With MACE-MPA-0 (machine-learned potential), we obtain for Na$_2$MgSiO$_4$ in C222$_1$ a V/N of 13.4 Å3/atom. Measurements on Na2MgSiO4 (Pc) find a volume of 12.65 Å³/atom (diffraction).

Calculations on Co$_3$Ni$_3$Sn$_4$TeS$_3$ in Cm (ε_[010] = -0.8%, uniaxial) with PBEsol yield a V/N of 15.9 Å3/atom.

With PBEsol, we obtain for HfFeCoNi in Pmm2 a V/N of 13.0 Å3/atom.

With PBEsol, we obtain for Ba$_3$ZrTi$_2$O$_9$ in Pmm2 (pressurized to 6 GPa) a V/N of 13.0 Å3/atom.

Calculations on Cd3ZnS3Se in R3m with PBEsol+D3 yield a V/N of 23.2 Å3/atom.

Calculations on HfZrO$_4$ in P$\bar{4}$m2 ((001) biaxial strain, ε = -1.2%) with MACE-MPA-0 (machine-learned potential) yield a V/N of 11.3 Å3/atom.

Calculations on TiSiO$_4$ in Cmmm ((001) biaxial strain, ε = +1.5%) with vdW-DF-cx yield a V/N of 9.4 Å3/atom.

Calculations on GaAlNP in P3m1 with PBE yield a V/N of 15.5 Å3/atom.

With PBE, we obtain for Pt2Mo-type MoNi$_2$ in Immm ((001) biaxial strain, ε = -1%) a V/N of 12.1 Å3/atom.

Calculations on CoAuCu in P3m1 (pressurized to 10 GPa) with PBE yield a V/N of 13.2 Å3/atom.

With r2SCAN, we obtain for ZrTi$_3$Si$_8$ in Amm2 (ε_[010] = +1.6%, uniaxial) a V/N of 15.0 Å3/atom.

With PBE+D3(BJ), we obtain for SnMoS$_4$ in P$\bar{6}$m2 ((0001) biaxial strain, ε = +1.5%) a V/N of 19.9 Å3/atom.